Calculated properties

r2SCAN+rVV10 predicts that Cs5AuSe2 in I4/mcm, tetragonal has a density of 5.24 g/cm³, an energy relative to competing phases of 17 meV per atom and an atomization energy per atom of 2.68 eV per atom.
r²SCAN gives the H interstitial (H(i)) in Ta3B2 in P4/mbm, tetragonal a binding energy for single-H insertion of -0.13 eV, a ΔV_rel(H_i) of 2.5 Å^3 and a change in total magnetic moment of the cell on adding one H atom of 0.00 μ_B.
r2SCAN+rVV10 predicts that Ta9W in Cmmm, orthorhombic has a density of 16.69 g/cm³, an energy relative to competing phases of 46 meV per atom, an atomization energy per atom of 8.33 eV per atom and a DOS(EF) of 0.72 per eV per atom.
r2SCAN+rVV10 predicts that KCuSnTe2 in Pnma, orthorhombic has a calculated Eg^dir of 0.83 eV.
r²SCAN predicts that ScHfFe4 in F-43m, cubic has a volume per atom of 14.5 A^3/atom.
r2SCAN+rVV10 predicts that CsTaS2 in P63/mmc has an E_form of -1.26 eV per atom.
r²SCAN gives Fe2Pt in Cmmm, orthorhombic a volume per atom of 13.4 A^3/atom.
r²SCAN predicts that Cr3Ir2Au2 in P2/m, monoclinic has a density of 14.94 g/cm³, an energy relative to competing phases of 79 meV per atom, an atomization energy per atom of 4.62 eV per atom and a DOS(EF) of 0.59 per eV per atom.
r²SCAN predicts that CuGaSi2P4 in I-4, tetragonal has a volume per atom of 18.4 A^3/atom.
r2SCAN+rVV10 predicts that GeH2TeO6 in P1 has a density of 4.86 g/cm³, an energy relative to competing phases of 71 meV per atom and an atomization energy per atom of 4.05 eV per atom.
r²SCAN predicts that Sr10Al4Si6O in Immm has a G-modulus of 32 GPa and an E of 78 GPa.
r2SCAN+rVV10 predicts that InGa3(BO3)4 in R-3 has an E_form of -2.38 eV per atom.
r2SCAN+rVV10 predicts that MgNiP2S6 in P21, monoclinic has a density of 2.85 g/cm³, an energy relative to competing phases of 8 meV per atom and an atomization energy per atom of 3.89 eV per atom.
band alignment (HSE06, as a correction to r2SCAN+rVV10) predicts that wurtzite AlAs (10-10) in P63mc, hexagonal (against: CdTe) has a HSE06 CBO vs. CdTe at the lowest-energy facet of 0.83 eV, a HSE06 valence band offset (hole barrier) from CdTe at the most stable surface of -0.01 eV and a HSE06 min(CBO, VBO) vs. CdTe of -0.01 eV.
r2SCAN+rVV10 predicts that HgSc2Se2S2 in P-3m1 has a net magnetization of 0.00 Bohr magnetons per atom.
r²SCAN gives Pt5Ga3 (010) in Cmmm, orthorhombic an E_vac − EF of 4.54 eV.
r2SCAN+rVV10 predicts that Zn5In2Sn5N12 (010) in Cm, monoclinic has a surface energy γ of 1.49 J/m2.
r2SCAN+rVV10 gives Ag7Te4 in P1 a volume per atom of 23.3 A^3/atom. Experimentally, Ag7Te4 (P6/mmm) has a volume of 24.29 Å³/atom (diffraction).
evGW0 from r2SCAN predicts that HgZn11Ga4S16Cl4 in P-4, tetragonal has a minimum vertical QP gap in eigenvalue-only self-consistent GW with fixed W (evGW0) of 3.56 eV.
HSE06, as a correction to r2SCAN+rVV10 predicts that Fr2O (0001) in P-3m1, trigonal has an ionization energy of the lowest-energy surface (HSE06) of 2.54 eV and a HSE06 electron affinity of 0.91 eV.
r²SCAN gives W2N3 in R-3m, rhombohedral a density of 12.13 g/cm³, an atomization energy per atom of 6.18 eV per atom and a DOS(EF) of 0.331 per eV per atom.
r2SCAN+rVV10 predicts that MgHg2CdSe4 in I-42m, tetragonal has a G-modulus of 14 GPa and an E of 38 GPa.
r2SCAN+rVV10 gives KCu2Au3 in P6/mmm an E_form of -0.12 eV per atom.
r2SCAN+rVV10 gives RhTeBr (001) in Pmmn, orthorhombic an E_vac − EF of 6.08 eV.